Computed values

compound	space group	case	method	remark	calculated band gap E_g [eV]	experimental value
ordered Sn0.25Ge0.25Si0.5O2	Pm	-2% (010) biaxial strain	GW (G0W0 from PBE)	-	4.4	-
SnSi2CGe2	P3m1	+2% (0001) biaxial strain	DFT-LDA	-	0.0	-
Ba3TiO5	I4/mcm	+1% biaxial strain in the (110) plane	B3LYP	-	4.4	-
HfSSe	P3m1	-	HSE06 hybrid DFT	-	1.2	-
cubic perovskite lead metagermanate	-	+1% uniaxial deformation along [001]	PBEsol+D3	-	0.0	PbGeO3 (phase not stated): optical gap 3.94 eV (powder, nanostructure, flower-like microstructures of nanorods 100-300 nm wide, optical absorption edge)
ordered Mg0.5Zn0.5Cl2	P-4m2	[110] axis strained by +2%, remaining dimensions unchanged	HSE06@PBE	-	5.6	-
ordered Zr0.75Ti0.25O2	C222	-	PBE+U	-	3.2	-
Sb2Se2Te	-	2D sheet, strained -1.5% along both in-plane axes	DFT (PBE)	-	0.9	-
SrTi2PbO6	P4/mmm	at 2 gigapascals	HSEsol	-	3.2	Pb0.5Sr0.5TiO3 (alloy): optical gap 3.55 eV (film)
HfZrTa2Te8	P2/m	+2.4% uniaxial strain along [010]	DFT-LDA	-	0.0	-
ZnMnAs	P4/nmm	-	DFT (PBEsol)	-	0.0	-
CsF	P63/mmc	-	r2SCAN meta-GGA	-	5.2	CsF (rock salt, Fm-3m): band gap 9.8 eV (mostly low-temperature values)
TlTaO4	Cmc21	-	HSE06@PBE	-	1.8	-
MgGeN2	R3m	-	WC	-	0.2	MgGeN2 (Pna21): band gap 4.28 eV (film, optical transmittance)
ordered Ga0.75Al0.25N	P-43m	-	DFT (PBE)	-	2.1	Ga0.75Al0.25N (alloy): optical gap 4.2 eV (film, nanostructure, 10 K, approximate absorption edge, waveguide layer in GaN quantum dot heterostructure, photoluminescence excitation)
PbCd3S2Se2	Cm	(100) plane strained biaxially by +2%, remaining dimensions unchanged	DFT (PBEsol)	-	0.4	-
ordered ZrS0.5SeTe0.5	-	2D sheet, strained +2% along both in-plane axes	DFT (PBE)	-	0.0	-
Co2PdNi4	R-3m	+1.2% (0001) biaxial strain	DFT (PBE)	-	0.0	-
Pb2ZrTiO6	I4mm	-2% biaxial strain in the (100) plane	HSEsol	-	3.5	-
ordered AlP0.5As0.5	P3m1	+1% (0001) biaxial strain	HSE06@PBE	-	2.0	-
4H-carborundum	-	-	DFT (PBEsol)	-	2.1	band gap 3.3 eV (4H, approximate)
MgCdZn4O6	P2/m	-0.8% (001) biaxial strain	HSE06@PBE	-	2.4	-
2H-stannic sulfide	-	strained +1.5% in shear between [11-20] and [0001]	GW (G0W0 from PBE)	doubtful: the k-points may have missed a band edge, or a crossing of bands	2.0	unstrained SnS2 (CdI2 type, berndtite, P-3m1): band gap 2.2 eV
CsGaF4	I-4m2	-	HSE06@PBE	-	8.1	-
cubic strontium titanium trioxide	-	+0.8% uniaxial deformation along [110]	r2SCAN+rVV10	-	2.2	unstrained SrTiO3 (cubic perovskite, Pm-3m): band gap 3.3 eV (indirect, approximate)
CaCl2 (calcium dichloride)	-	2D sheet, strained +2.4% along both in-plane axes	HSE06 hybrid DFT	-	7.2	-
Ba2LaRuO6	P-1	-	HSE06@PBE	-	2.1	-
β-tridymite SiO2	P63/mmc	+2.4% biaxial strain in the (0001) plane	PBE0@PBE	-	7.7	unstrained SiO2 (phase not stated): band gap 9.0 eV (indirect)
Ga3AlIn2N6	P31m	-3% uniaxial deformation along [1-100]	r2SCAN meta-GGA	-	1.6	-
CrPdOSe	Pm	-	DFT-LDA	-	0.0	-
matlockite (PbFCl)	-	at 6 gigapascals	r2SCAN+rVV10	-	3.8	PbFCl (P4/nmm) at ambient pressure: optical gap 4.59 eV (single crystal, transmission edge)
Zn6WO8	Fm-3m	-	HSE03	-	0.0	-